## CuSbSn in F$\bar{4}$3m
PET-OMAD-S (machine-learned potential) results
atomic volume: 22.5 Å³/atom

## Mg$_2$SrAs$_2$O$_8$ in R$\bar{3}$
PBEsol+D3(BJ) results
atomic volume: 11.7 Å³/atom

## Al$_3$InP$_2$SbAs in Amm2
SG4 results
atomic volume: 24.0 Å³/atom

## Ga$_4$In$_2$PAs$_5$ in Pmm2, -3.6% uniaxial strain parallel to [001]
r2SCAN meta-GGA results
atomic volume: 23.8 Å³/atom

## CuSc$_2$Mg$_2$ in I4/mmm, -0.5% uniaxial strain parallel to [100]
DFT-LDA results
atomic volume: 19.2 Å³/atom

## CoFe$_2$ in P$\bar{3}$m1, -1.5% equibiaxial strain in (0001)
HSE06 hybrid DFT results
atomic volume: 11.6 Å³/atom

## AgIrSr$_2$C in P4/mmm
r2SCAN meta-GGA results
atomic volume: 23.4 Å³/atom

## GaAu$_2$LuS$_4$ in I$\bar{4}$
r2SCAN+D4 results
atomic volume: 22.8 Å³/atom

## Cu$_2$ZrSi$_2$ in Fmmm
GGA-PBEsol results
remark: doubtful: it relaxed to a cell whose proportions differ from the given one's by over 8%
atomic volume: 14.0 Å³/atom

## Zn$_2$Cu$_2$Ca$_3$P$_4$ in P$\bar{3}$m1
GGA-PBEsol results
atomic volume: 18.1 Å³/atom
expt.: volume 18.71 Å³/atom (diffraction)

## Pd$_3$NiLa$_2$As$_4$ in C222
PET-OMat-S (machine-learned potential) results
atomic volume: 19.3 Å³/atom

## L12 SnPd$_3$
DFT-LDA results
atomic volume: 15.3 Å³/atom
expt.: volume 15.61 Å³/atom (diffraction)